According to r2SCAN, B2 YZn has a V/N of 22.6 A^3/atom. In the lab, it shows a volume of 22.56 Å³/atom (diffraction). According to PBEsol, hcp Nb (P63/mmc) has a V/N of 18.0 A^3/atom. In experiments on Nb (Im-3m), the volume is 18.56 Å³/atom (diffraction). According to PBEsol, rhombohedral Ga5P2As3 (R3m) has a V/N of 21.6 A^3/atom. At the PBEsol level, trigonal IrCo9Al2 (P-3m1) (at 2.5 GPa) shows a V/N of 11.0 A^3/atom. At the PBEsol level, tetragonal RhNi3CuAl5 (P4mm) shows a V/N of 12.3 A^3/atom. At the GFN1-xTB (tight binding) level, tetragonal Sn3Si7 (I-4m2) (-0.75% uniaxial strain parallel to [001]) shows a V/N of 24.9 A^3/atom. At the PET-OMat-S (machine-learned potential) level, orthorhombic NiSb2 (Pnnm) shows a V/N of 21.5 A^3/atom. In experiments on it, the volume is 20.95 Å³/atom (diffraction). According to SevenNet-l3i5 (machine-learned potential), CaAgCoAs2 (I-4m2) (-1% biaxial strain in the (001) plane) has a V/N of 19.0 A^3/atom. At the r2SCAN level, tetragonal WO3 (P-421m) shows a V/N of 13.9 A^3/atom. When WO3 (P21/c) is measured, the volume is 13.22 Å³/atom (diffraction). According to LDA, Sr2PbSnO6 (Fm-3m) has a V/N of 14.1 A^3/atom. According to PET-OMat-S (machine-learned potential), ScCo2Si2 (I4/mmm) has a V/N of 13.7 A^3/atom. According to PET-OMat-S (machine-learned potential), Ir2CoNi5Si8 (Pm) (+4.5% biaxial strain in the (001) plane) has a V/N of 13.3 A^3/atom. At the PBE level, monoclinic SiGe5P8 (Pm) (at 2 GPa) shows a V/N of 22.5 A^3/atom. According to PBEsol, HgCd2S2Se (P3m1) has a V/N of 26.0 A^3/atom. According to MACE-MPA-0+D3(BJ) (machine-learned potential), tetragonal K2ZnH2Br2 (P4/mmm) has a V/N of 22.5 A^3/atom. At the PBE level, PbAgOF (P4/nmm) shows a V/N of 16.0 A^3/atom. According to r2SCAN, Ga4N (Pm-3m) has a V/N of 15.8 A^3/atom. At the PET-OMAD-S (machine-learned potential) level, hexagonal LaAg3Si2 (P6/mmm) shows a V/N of 18.9 A^3/atom. According to Stillinger-Weber (force field), zinc-blende GaN (at 1.5 GPa) has a V/N of 11.4 A^3/atom. In experiments on GaN (P63mc) at ambient pressure, the volume is 11.52 Å³/atom (diffraction). According to rigid-ion Morse (force field), orthorhombic Ba3Zr2SnO9 (Cmmm) has a V/N of 14.5 A^3/atom. At the PBE+D3(BJ) level, tetragonal MgHgI4 (P-4m2) ((001) biaxial strain, ε = +0.75%) shows a V/N of 40.0 A^3/atom. At the LDA level, AgGaSSe (Cc) shows a V/N of 22.2 A^3/atom. At the LDA level, Cd2SeTe (P3m1) shows a V/N of 30.2 A^3/atom. At the PBEsol level, trigonal Al2GaNAs2 (P3m1) shows a V/N of 18.8 A^3/atom. At the SevenNet-0 (machine-learned potential) level, monoclinic Ir3Ni3Cd8 (C2/m) shows a V/N of 17.7 A^3/atom. According to MACE-MPA-0 (machine-learned potential), orthorhombic Pb3ZrTi2O9 (Cmmm) (at 8 GPa) has a V/N of 12.8 A^3/atom. According to r2SCAN+D3(BJ), monoclinic ZrTiCl8 (P2) has a V/N of 25.9 A^3/atom. At the r2SCAN level, AgCd2AlTe4 (Pm) shows a V/N of 33.1 A^3/atom. According to PBE, cubic Tl3BiF6 (Fm-3m) has a V/N of 23.6 A^3/atom. At the SevenNet-l3i5 (machine-learned potential) level, monoclinic Sc2In3AlN6 (Pm) (+2% uniaxial strain parallel to [100]) shows a V/N of 12.0 A^3/atom. According to PBE+U, orthorhombic KCrMnO4 (Pnma) has a V/N of 12.0 A^3/atom. According to PET-OMat-S (machine-learned potential), orthorhombic Hg5SSe3Te (Imm2) has a V/N of 31.2 A^3/atom.